vdW-DF2 run on TiSSe (P6_3mc, hexagonal) finished: calculated E_g = 0.00 eV
PET-OMat-S (machine-learned potential) run on HgMg3Cd4S4Se4 (P3m1, trigonal) finished: formation enthalpy = -0.82 eV atom⁻¹
DFT (PBEsol) run on MoWSi4 (100) (C2/m, monoclinic), 7.8 Å film finished: electronic density of states near the Fermi level (within about 0.2 eV) = 0.556 states/eV per atom
DFT (PBE) run on In2PAs (11-20) (P3m1, trigonal), 10.7 Å film finished: mean nearest-neighbour (NN) spacing = 2.581 Å, z_max − z_min of the slab's atomic positions = 9.184 Å, smallest interatomic separation = 2.517 Å
DFT (PBEsol) run on hcp Ni (0001), 4.0 Å film finished: E_vac − E_F = 5.19 eV; vs expt.: Ni (phase not stated): work function 5.15 eV (thermionic)
DFT (PBEsol) run on rutile-type PdF2 finished: electronic density of states near the Fermi level (within about 0.2 eV) = 0.761 states/eV per atom
DFT-LDA run on NiPdGeSi (010) (Pmn2_1, orthorhombic), 16.6 Å film finished: electronic density of states near the Fermi level (within about 0.2 eV) = 0.393 states/eV per atom
DFT (PBE) run on rhombohedral FeBiO3, Pb on the Bi site, 1 in 6 finished: cell spin magnetic moment = 1.003 μB, largest on-site spin moment = 3.697 μB
HSE06@PBE run on rhombohedral NbLiO3 (R3c, rhombohedral) finished: calculated E_g = 5.45 eV; vs expt.: band gap 4.2 eV (trigonal, single crystal)
PBE+D3(BJ) run on Al2SeS (P-6m2, hexagonal), neutral Al vacancy (next to 1 Al and 3 S), 32-atom cell finished: average displacement of first-nearest-neighbor atoms away from the defect site = -0.614 Å, largest displacement magnitude among host-lattice atoms = 1.244 Å
r2SCAN meta-GGA run on Tc2NbTa (110) (Fm-3m, cubic), 9.0 Å film finished: E_vac − E_F = 4.63 eV
PBE+D3(BJ) run on MgZnSSe (I212121) (remark: doubtful: the cell isn't fully relaxed) finished: formation energy referenced to the P-4m2 phases of Zn2SSe and Mg2SSe = 13.97 meV per atom
rev-vdW-DF2 run on TiPtSe2Te2 (Pm), sheet, 2 layers (remark: doubtful) finished: E_vac − E_F = 4.54 eV
DFT (PBEsol) run on beta-HgS (F-43m), (110) surface, 6.3 Å film finished: calculated E_g = 0.85 eV; vs expt.: HgS (F-43m): optical gap 0.54 eV (film, absorption edge from transmission and reflection)
DFT-LDA run on In2NiCo (110) (P4/mmm, tetragonal), 4.3 Å film finished: E_vac − E_F = 4.62 eV
r2SCAN+D3(BJ) run on Al3AsP2 (P3m1), neutral Al-on-P antisite (site 2 of 2), 24-atom cell, from the pure elements (remark: doubtful: it includes the strain energy of another functional's geometry) finished: E_f = 4.43 eV
PET-OMAD-S (machine-learned potential) run on Bi4AuSn4Cu (C2, monoclinic) finished: softest optical mode frequency at q = 0 (negative if unstable) = 25.39 1/cm
DFT (PBEsol) run on TaTiSi4 (010) (Amm2, orthorhombic), 7.1 Å film finished: electronic density of states near the Fermi level (within about 0.2 eV) = 0.478 states/eV per atom
DFT (PBE) run on Cd5S3Se2 (11-20) (R3m, rhombohedral), 6.4 Å film finished: surface formation energy = 0.33 J/m²
DFT (PBEsol) run on AlGa2InO6 (R3, rhombohedral), Ge on the In site, 1 in 4 finished: calculated max. energy gap near E_F = 2.302 eV, calculated energy separation between the highest filled and lowest empty states = 0.000 eV
MACE-MPA-0 (machine-learned potential) run on WNbTe4 (P-6m2, hexagonal), neutral Nb vacancy, 24-atom cell, from the pure elements (remark: doubtful: it includes the strain energy of another functional's geometry) finished: E_f = 2.66 eV
DFT (PBEsol) run on Zr2N (P4_2/mnm, tetragonal), O on the N site, 1 in 8 finished: substitution energy E_sub = -1.61 eV
r2SCAN meta-GGA run on In7P2As5 (R3m), neutral As vacancy (site 2 of 5), 42-atom cell finished: calculated energy separation between the highest filled and lowest empty states = 0.000 eV
DFT-LDA run on In3SbS2Se4 (Cm), As substituting for Se (site 4 of 4), 25% As (remark: doubtful) finished: cell spin magnetic moment = 0.000 μB, largest on-site spin moment = 0.000 μB
DFT (PBE) run on VZrSi (P4/nmm, tetragonal), neutral Si vacancy, 24-atom cell finished: electronic density of states near the Fermi level (within about 0.4 eV) = 0.741 states/eV per atom
r2SCAN+rVV10 run on Al5W (P6_322, hexagonal), neutral W vacancy, 36-atom cell finished: electronic density of states near the Fermi level (within about 0.4 eV) = 0.246 states/eV per atom
MACE-MPA-0 (machine-learned potential) run on brookite TiO2 (010) (Pbca, orthorhombic), 4.6 Å film finished: surface formation energy = 0.56 J/m²; vs expt.: TiO2 (brookite, Pbca): mean surface energy 1 J/m² (calorimetry)
DFT (PBEsol) run on anatase-type SnO2 (I41/amd), N substituting for O, 1 in 20 finished: cell spin magnetic moment = 1 μB, largest on-site spin moment = 0.682 μB
vdW-DF run on YNaF4 (11-20) (R-3m, rhombohedral), 7.7 Å film finished: valence band maximum below the vacuum level = 7.68 eV
DFT-LDA run on MnPSe3 (R-3, rhombohedral) (remark: not the ground state) finished: total magnetic moment per atom = 0.91 μ_B/atom
MACE-MPA-0+D3(BJ) (machine-learned potential) run on MoWSe3Te (P2/m, monoclinic), two-dimensional (2D) nanosheet, 1 layer finished: cleavage energy = 0.51 J/m²
DFT (PBE) run on Hf2S (P6_3/mmc, hexagonal), neutral N at an interstitial site, 24-atom cell finished: largest displacement magnitude among host-lattice atoms = 0.101 Å